infinite-layer LaNiO2
functional: HSE06+D3
atomic volume: 13 Å³/atom

Pt2Al3 [P-3m1]
functional: PET-OMATPES (a learned potential that was trained on r²SCAN), at its own relaxed structure and not DFT's
atomic volume: 16 Å³/atom

BaSnS2 [P21/c]
functional: SCAN
atomic volume: 29 Å³/atom
experiment: volume 28.57 Å³/atom (diffraction)

violet tungsten oxide [P2/m]
functional: vdW-DF-cx
atomic volume: 13 Å³/atom
experiment: volume 13.16 Å³/atom (diffraction)

B2 ZrIr
functional: r²SCAN+D4
atomic volume: 18 Å³/atom
experiment: volume 18.26 Å³/atom (diffraction)

FeB-type YNi [Pnma]
functional: HSEsol
atomic volume: 19 Å³/atom
experiment: volume 20.34 Å³/atom (diffraction)

α-tellurium dioxide [P41212]
functional: HSEsol
atomic volume: 14 Å³/atom
experiment: volume 14.70 Å³/atom (diffraction)

Pr2Te4O11 [C2/c]
functional: r2SCAN
atomic volume: 16 Å³/atom
experiment: volume 14.89 Å³/atom (diffraction)

CrF3 [R-3c]
functional: revPBE
atomic volume: 13 Å³/atom

NaAlGe [P4/nmm]
functional: r²SCAN0
atomic volume: 21 Å³/atom
experiment: volume 21.46 Å³/atom (diffraction)

Rb5Li6B11O22 [C2]
functional: vdW-DF-cx
atomic volume: 13 Å³/atom
experiment: volume 12.34 Å³/atom (153 K, diffraction)

ScRh3 [Pm-3m]
functional: MS2
atomic volume: 15 Å³/atom
experiment: volume 14.81 Å³/atom (diffraction)

GdPt [Pnma]
functional: PET-OMat (a learned potential that was trained on PBE), at its own relaxed structure and not DFT's
atomic volume: 23 Å³/atom
experiment: volume 22.25 Å³/atom (diffraction)

FeSiO3 [Pbca]
functional: r²SCAN+D4
atomic volume: 11 Å³/atom
experiment: volume 10.94 Å³/atom (diffraction)

spinel CuRh2S4 [Fd-3m]
functional: PBE+D3
atomic volume: 17 Å³/atom
experiment: volume 16.76 Å³/atom (diffraction)

braunite (Mn7SiO12)
functional: SCAN
atomic volume: 10 Å³/atom
experiment: volume 10.19 Å³/atom (diffraction)